Computed values

GaSbAs2 (R3m), on the lattice of GaAlAs2
functional: LDA (VWN)
mean density of states in a window of roughly ±0.2 eV centred on E_F: 0.479 states/eV per atom
⟨v_F⟩: 8.154 10⁵ m/s

In5NP3As (Imm2)
functional: r2SCAN
transverse wave speed c_T in a polycrystalline solid: 2.563 km s⁻¹
Debye temperature Θ_D from the average sound velocity: 296.1 K

SnMoO4F2 (Pmmm)
functional: PET-OMAD-S (machine-learned potential)
average volume per atom: 15.1 Å3/atom

beta-iron monoboride (Pnma), +2% isotropic strain within the (001) plane
functional: PET-OMat-S (machine-learned potential)
average volume per atom: 8.2 Å3/atom
experiment: unstrained FeB (Pnma): volume = 8.23 Å³/atom (300 K, diffraction)

NaMgBO3 (C2/c), +1% axial strain along [100] at fixed cross-section
functional: GLLB-SC
remark: doubtful
m_h* (harmonic average over directions): 1.885 m_0

ZrTaSi2 (Pmmm)
functional: PBE
enthalpy of formation: -0.36 eV/atom

Cs2PbSnF6 (P4/mmm)
functional: SevenNet-0 (machine-learned potential)
elastic constant C44: 11.22 GPa
isotropic Poisson ratio (VRH): 0.329
longitudinal wave velocity of the polycrystalline aggregate: 3.500 km s⁻¹
transverse wave speed c_T in a polycrystalline solid: 1.766 km s⁻¹
Debye temperature Θ_D from the average sound velocity: 207.7 K

BaCdOSe (Pm)
functional: PBE
average volume per atom: 24.9 Å3/atom

La2PbSnO6 (R-3)
functional: MACE-MPA-0+D3(BJ) (machine-learned potential)
enthalpy of formation: -2.60 eV/atom

NbMnCoTl (F-43m)
functional: PBEsol
remark: not the ground state
net magnetization: 0.61 μ_B/atom

c-boron arsenide, +0.5% isotropic strain within the (001) plane
functional: SCAN
strain energy E_s: 0.603 meV per atom
mean in-plane stress σ_∥ (positive = tensile): 1.640 GPa

GeSSe, sheet
functional: PBEsol
remark: doubtful
WF: 5.90 eV

CaBAs (C2/m), -2.4% isotropic strain within the (001) plane
functional: PBEsol
average volume per atom: 20.1 Å3/atom

indium monotelluride (InTe) (C2/m)
functional: LDA
average volume per atom: 30.1 Å3/atom
experiment: InTe (Fm-3m): volume = 29.22 Å³/atom (diffraction)

HfWVC3 (P3m1)
functional: PBE
mean density of states in a window of roughly ±0.4 eV centred on E_F: 0.449 states/eV per atom

CdHg5Te6 (C2)
functional: PW91
remark: doubtful: it includes the strain energy of another functional's geometry
enthalpy of formation: -0.15 eV/atom

rock-salt GaAs (Fm-3m)
functional: PBE
average volume per atom: 19.6 Å3/atom
experiment: GaAs (F-43m): volume = 22.59 Å³/atom (diffraction)

niobium phosphide (NbP) (P6_3/mmc), initially wurtzite
functional: revPBE
remark: doubtful: it includes the strain energy of another functional's geometry
E − E(I41md): 426.5 meV per atom

Co2NiSi6 (P-3m1)
functional: PBE
unit cell dimension a: 3.800 Å
unit cell dimension c: 9.370 Å
volumetric mass density: 4.891 g/cm³
average nearest-neighbor distance: 2.310 Å
d_min(Si–first shell): 2.291 Å
maximum first-shell bond length around silicon: 2.693 Å

Pt2AgCu3 (Pm)
functional: MACE-MPA-0 (machine-learned potential)
bulk modulus B: 165 GPa

WMoS4, sheet, -1% uniaxial strain along a shortest lattice vector
functional: PBEsol
transverse in-plane strain ε_trans: 0.224 %

SnGe2 (P-3m1)
functional: PBEsol
remark: doubtful
mean density of states in a window of roughly ±0.2 eV centred on E_F: 0.059 states/eV per atom

WMoO6 (P4/mmm), at 15 GPa
functional: PBEsol
remark: doubtful
mean density of states in a window of roughly ±0.2 eV centred on E_F: 0.075 states/eV per atom

ScIn2AlO6 (Cm), -2% isotropic strain within the (010) plane
functional: SevenNet-0+D3(BJ) (machine-learned potential)
average volume per atom: 11.7 Å3/atom

ordered In0.5Ga0.25Al0.25P (Cm), -2% isotropic strain within the (001) plane
functional: HSEsol
calculated E_g^dir: 1.974 eV

HfZr3O8 (C2/c)
functional: PBEsol
average volume per atom: 11.0 Å3/atom

Cu3Se2 (Cmm2), biaxially strained by -3.6% in the (001) plane, cell otherwise fixed
functional: PBEsol
mean density of states in a window of roughly ±0.2 eV centred on E_F: 0.769 states/eV per atom

TaNbCN (P6_3mc), +1.6% isotropic strain within the (0001) plane
functional: PBE
mean density of states in a window of roughly ±0.2 eV centred on E_F: 0.302 states/eV per atom

ordered Cd0.5Zn0.5F2, sheet, ε_xx = +3.6%, other strain components zero, x ∥ shortest lattice vector
functional: PBEsol
average nearest-neighbor distance: 2.086 Å
geometric thickness (center to center of the outermost atoms): 1.914 Å
d_min(Cd–first shell): 2.238 Å
maximum first-shell bond length around cadmium: 2.248 Å

TiMo3Co8 (P-4m2)
functional: PBE
calculated E_g: 0.00 eV

ordered Cd0.25Zn0.75Se0.5Te0.5 (Pm), under 1 GPa
functional: LDA
electron effective mass m*: 0.07 m_0

α-iron(III) fluoride
functional: revPBE
remark: not the ground state; doubtful
m_h* (harmonic average over directions): 1.330 m_0